Q: What does r2SCAN+D4 give for Al4CdP4Te (R3m)?
A: The hole mass (harmonic mean over directions) is 0.409 m_e.

Task: estimate the rev-vdW-DF2 result for Hf3MoSe5Te3 (P3m1) (remark: doubtful: it includes the strain energy of another functional's geometry).
Answer: energy of formation -0.94 eV/atom

Q: What does DFT-PBEsol give for Zn2PdNiRh2Ca4 (Cm)?
A: The calculated band gap is 0.00 eV.

Task: estimate the DFT-r2SCAN result for In8PdNi3 (Pm-3m).
Answer: highest zone-centre vibration of the computed cell 189.6 cm⁻¹ and energy of mixing from PdIn2 and NiIn2 in the Fm-3m structure 2.509 meV/atom

Q: What does TASK give for SnAu2BaSe4 (I222)?
A: The hole mass (harmonic mean over directions) is 0.636 m_e.

Task: estimate the SevenNet-0 (machine-learned potential) result for Th2As2Se (P-3m1).
Answer: bulk modulus 86 GPa

Q: What does DFT-r2SCAN give for Al4AgCu3Ta4 (P2/m)?
A: The volume is 14.8 Å³/atom.

Q: What does DFT-HSE06 give for NbCo2Cu (Fm-3m) (+1.5% biaxial strain in the (001) plane)?
A: The lowest optical phonon at the zone centre (negative if imaginary) is 201.5 cm⁻¹.

Q: What does DFT-HSE06 give for BSi2As (I-42d) (at 1.5 GPa)?
A: The volume is 15.9 Å³/atom.

Q: What does DFT-r2SCAN give for zinc-blende BP (F-43m) (-3% biaxial strain in the (110) plane, other dimensions held)?
A: The calculated smallest direct gap is 3.409 eV.
In experiments on BP (F-43m), the smallest direct gap is 4.25 eV (film, photo- and electroreflectance).

Task: estimate the LAK result for ordered MgSe0.5Te0.5 (P3m1).
Answer: calculated band gap 2.56 eV

Q: What does HSE12s+SOC give for Mg2Zn (I4/mcm)?
A: The calculated band gap is 0.00 eV.

Task: estimate the DFT-r2SCAN result for Cu2CaSiS4 (I-42m) (on the lattice of SrCu2SiS4) (remark: without LO-TO splitting).
Answer: top optical phonon 507 cm-1

Q: What does DFT-HSE06 give for AuLaTe2 (Pnnm)?
A: The energy of formation is -1.16 eV/atom.

Task: estimate the DFT-r2SCAN result for AlScInN3 (P2/m).
Answer: hole mass (harmonic mean over directions) 0.452 m_e

Task: estimate the DFT-r2SCAN result for SnGaMg6 (P4/mmm).
Answer: phonon-limited resistivity at 300 K 8.7 μΩ cm

Task: estimate the DFT-r2SCAN result for ordered In0.4Al0.6P0.6Sb0.4 (R3m) (remark: doubtful: the gap is so narrow that the bands may be inverted).
Answer: mean electron mass 0.14 m_e

Task: estimate the r2SCAN+D3(BJ) result for Cu4LuLa3O4 (I4mm).
Answer: volume 18.5 Å³/atom

Q: What does DFT-r2SCAN give for Mg3Ti4 (P6/mmm)?
A: The density is 3.352 g/cm³, the mean distance to the nearest neighbour is 2.647 Å, the lattice constant a is 5.337 Å, the lattice constant c is 5.310 Å and the mean distance from the Mg site to its 12 nearest neighbours is 2.943 Å.

Task: estimate the DFT-r2SCAN result for InGaZnO4 (R3m) (at 4 GPa).
Answer: lattice constant a 3.297 Å, lattice constant c 25.61 Å, density 6.488 g/cm³, mean distance to the nearest neighbour 1.971 Å, shortest distance from Zn to its first shell of neighbours 1.957 Å and longest distance from Zn to its first shell of neighbours 1.982 Å
In the lab, InGaZnO4 (amorphous) shows a density of 5.9 g/cm³ (film, X-ray reflectivity).

Task: estimate the HISS result for Ir2ZrSc (C2/m).
Answer: calculated band gap 0.00 eV

Q: What does DFT-HSE06 give for SnHgCu2S2Te2 (C2) (remark: doubtful)?
A: The calculated band gap is 0.62 eV.

Task: estimate the EAM (force field) result for Ni4Pd3Co (P4/mmm).
Answer: volume 12.6 Å³/atom

Task: estimate the DFT-HSE06 result for GaAlNP (P3m1) (+3% uniaxial strain along [0001]).
Answer: energy relative to the unstrained cell 10.88 meV/atom and uniaxial stress, positive in tension 7.592 GPa

Task: estimate the PET-OMat-S (machine-learned potential) result for InLa2 (I4/mmm).
Answer: energy of formation -0.34 eV/atom

Q: What does DFT-r2SCAN give for AuLi2H5 (I4mm)?
A: The volume is 9.5 Å³/atom.

Q: What does DFT-HSE06 give for V2YDyO8 (I-4m2)?
A: The net moment is 0.42 μB/atom.

Task: estimate the SevenNet-l3i5 (machine-learned potential) result for HfTaNbC3 (I4mm).
Answer: bulk modulus 279 GPa

Task: estimate the PBEsol+DMFT result for Zr2TiFe3 (R-3m).
Answer: largest lasting moment of a d shell in the paramagnet 0.869 μB, largest instantaneous moment of a d shell 2.007 μB and mass enhancement of the quasiparticles 2.035

Task: estimate the DFT-r2SCAN result for Pd2NiTi3Ge3 (Amm2) (+1.5% uniaxial strain along [100]).
Answer: lattice constant a 3.782 Å, lattice constant b 11.26 Å, lattice constant c 6.339 Å, density 7.788 g/cm³, mean distance to the nearest neighbour 2.479 Å and shortest distance from Pd to its first shell of neighbours 2.472 Å

Task: estimate the DFT (LDA) result for ordered Ba0.5Sr0.5CuSi (P-3m1).
Answer: calculated band gap 0.00 eV

Task: estimate the DFT-r2SCAN result for infinite-layer NiLaO2 (-1.6% biaxial strain in the (001) plane) (remark: doubtful).
Answer: energy relative to the unstrained cell 7.968 meV/atom and mean in-plane stress, positive in tension -6.393 GPa